DFT results

SiN₂ in No. 205, +1.2% biaxial strain in the (001) plane
functional: DFT (PBEsol)
volume: 7.5 Å³ per atom

BiSbSe₃ in No. 11
functional: r2SCAN meta-GGA
volume: 30.7 Å³ per atom

ruthenium tetraoxide in No. 15, at 1 GPa
functional: rev-vdW-DF2
volume: 14.3 Å³ per atom

SrGeBr₆ in No. 166
functional: PET-MAD-S 1.6 (machine-learned potential)
volume: 36.6 Å³ per atom

langasite Ba₃Fe₃Si₂TaO₁₄, spins parallel
functional: SOGGA
remark: doubtful: the cell isn't fully relaxed
volume: 14.2 Å³ per atom

Pd9Pb2Ge in P-3m1
functional: PET-OMat-S (machine-learned potential)
volume: 16.7 Å³ per atom

C24H20Si in P-421c, -0.5% biaxial strain in the (110) plane
functional: rVV10
volume: 9.5 Å³ per atom
lab value: unstrained C24H20Si (P-421c): volume 10.29 Å³/atom (293 K, diffraction)

ordered GeSe₀.₅Te₀.₅ in No. 8, +3% biaxial strain in the (001) plane
functional: HSE06 hybrid DFT
volume: 26.3 Å³ per atom

WTiSi₂C₄ in No. 156, P3m1 order with 10% unlike pairs
functional: r2SCAN meta-GGA
volume: 11.6 Å³ per atom

intermetallic Mn₃NiAl₄ in No. 47
functional: r2SCAN meta-GGA
volume: 13.3 Å³ per atom

intermetallic MgNbCu₂ in No. 225
functional: AM05
volume: 14.6 Å³ per atom

Ta2WCo5 in Pmmm, at 4 GPa
functional: r2SCAN meta-GGA
volume: 12.4 Å³ per atom

Y2Ni4AlSi3 in P-4m2, -1.6% biaxial strain in the (001) plane
functional: r2SCAN meta-GGA
volume: 14.7 Å³ per atom

Ge5Si2 in R3m, at 3 GPa
functional: SevenNet-l3i5 (machine-learned potential)
volume: 21.8 Å³ per atom

Pb₂SnZnSe₄ (lead tin zinc selenide) in No. 123
functional: r2SCAN meta-GGA
volume: 26.8 Å³ per atom

In₂Ga₃Al₂P₇ (indium gallium aluminum phosphide) in No. 160, -0.75% uniaxial strain along [1-100]
functional: r2SCAN meta-GGA
volume: 21.7 Å³ per atom

Cs₂KInF₄ (cesium potassium indium fluoride) in No. 8
functional: DFT (PBEsol)
volume: 24.3 Å³ per atom

ScAgSe₂ (scandium silver selenide) in No. 156
functional: MS-PBEl
volume: 24.2 Å³ per atom

CsLiFeS₂ (cesium lithium iron sulfide) in No. 67, spins parallel
functional: WC
volume: 22.4 Å³ per atom

RuSb (ruthenium antimonide) in No. 62, +1.6% biaxial strain in the (010) plane
functional: DFT (PBEsol)
volume: 18.2 Å³ per atom
lab value: unstrained RuSb (Pnma): volume 18.15 Å³/atom (diffraction)

kyanite (Al₂SiO₅), -3.6% biaxial strain in the (100) plane
functional: DFT (PBEsol)
volume: 8.8 Å³ per atom
lab value: unstrained Al2SiO5 (P-1): volume 9.17 Å³/atom (diffraction)

Zr₂MoGe₂ (zirconium molybdenum germanide) in No. 127, +3% biaxial strain in the (100) plane
functional: MACE-MPA-0 (machine-learned potential)
volume: 18.5 Å³ per atom

kotulskite (palladium monotelluride)
functional: SCAN
volume: 21.1 Å³ per atom
lab value: volume 21.17 Å³/atom (diffraction)

ordered W₀.₇₅Mo₀.₂₅S₂ in No. 44, at 2 GPa
functional: rev-vdW-DF2
volume: 17.3 Å³ per atom